First-principles data

PtGe₂ (space group Pnnm), (100) slab, 8.6 Å film by rSCAN → work function 5.0 eV
AgP₂BiSe₆ (space group R-3), 2D slab, 4 layers by PBE+D3(BJ) → cleavage energy 0.4 J/m2
bcc W, neutral point defect Va_{W}, 32-atom cell by PBE → density of states within about 0.4 eV of the Fermi level 0.479 states/eV per atom
VPdNi (space group Imm2), (110) slab, 6.5 Å film by PBEsol → work function 4.7 eV
TiMo₂ReS₈ (space group Pmm2), neutral point defect Va_{S} (next to 1 Mo and 2 Ti), 24-atom cell by r2SCAN → density of states within about 0.4 eV of the Fermi level 0.336 states/eV per atom
CrTaN₂ (space group Cm) by PET-OMat-S (machine-learned potential) (remark: not the ground state) → volume 11 Å³/atom
In₅BN₆ (space group Cm), neutral point defect Inᵢ, 36-atom cell, from the pure elements by PET-OMat-S (machine-learned potential) → defect formation energy 3.5 eV
ordered Cd₀.₅Zn₀.₅Se (space group P3m1), (11-20) slab, 6.3 Å film by PBE → ionization energy 5.9 eV
ordered In₀.₄Ga₀.₆As (space group C2), (100) slab, 18.5 Å film by PBEsol → surface energy 0.8 J/m2
NiTi2 (space group Fm-3m), (111) surface, 13.5 Å film by PBEsol → density of states within about 0.2 eV of the Fermi level 1.749 states/eV per atom
InGaAlAs₃ (space group Imm2), point defect Se_{As} (next to 2 Al and 2 In), 6.67% Se by r2SCAN+D3(BJ) → computed widest gap near the Fermi level 0.848 eV, computed gap between filled and empty levels 0.000 eV
SnSi₃CGe₃ (space group Cm), (010) slab, 3.8 Å film by PBEsol → work function 4.8 eV
ordered MgS₀.₅Te₀.₅ (space group Cm), (010) slab, 6.5 Å film by HSE06 → electron affinity 2.9 eV
MgSnO₂ (space group Pm), neutral point defect Snᵢ, 24-atom cell by PBE0@PBE → computed widest gap near the Fermi level 1.612 eV, computed gap between filled and empty levels 1.612 eV
ordered Zr₀.₅Ti₀.₅Si₂ (space group F222) by PBEsol → lattice constant a 4.920 Å, lattice constant b 8.413 Å, lattice constant c 8.743 Å, density 4.614 g/cm³, mean distance to the nearest neighbour 2.589 Å, shortest distance between two atoms 2.572 Å
Cr₃Te₄ (space group C2/m), (001) slab, 18.4 Å film by r2SCAN → net moment 1.4 μB/atom
W₄S₃O₅ (space group Cm), 2D slab, 2 layers by optB88-vdW (remark: doubtful) → electron affinity 4.0 eV
ordered W₀.₄Mo₀.₆ (space group C2/m), (100) slab, 6.4 Å film by PBEsol → mean distance to the nearest neighbour 2.603 Å, distance between the film's outermost nuclei 4.839 Å, shortest distance between two atoms 2.558 Å
GeSb2Te4 (space group R3m), Se substituting for Te (next to 3 Sb), 1 in 16 by LDA → substitution energy -0.1 eV
rock-salt SnSe (space group Fm-3m), (001) slab, 9.0 Å film by RPBE → electron affinity 3.7 eV; vs lab value: SnSe (orthorhombic (GeS-type, Pnma)): electron affinity 4.03 eV ((100) face, photoemission plus optical absorption)
C40 TaSi₂ (space group P6₂22), (0001) slab, 8.7 Å film by PBE → work function 4.3 eV; vs lab value: TaSi2 (P6222): work function 4.71 eV (298 K)
PtPdSi (space group I-4m2), neutral point defect Va_{Pd}, 24-atom cell by r2SCAN → mean outward shift of the defect site's first shell of neighbours -0.101 Å, largest shift of a host atom 0.102 Å
B2Si13Sn15 (space group Cm), close pair by r2SCAN (remark: doubtful) → interaction energy of the pair (negative for attraction) 0.269 eV
Ta₂O₅ (space group Cmmm), (010) slab, 19.5 Å film by PBEsol → ionization energy 5.6 eV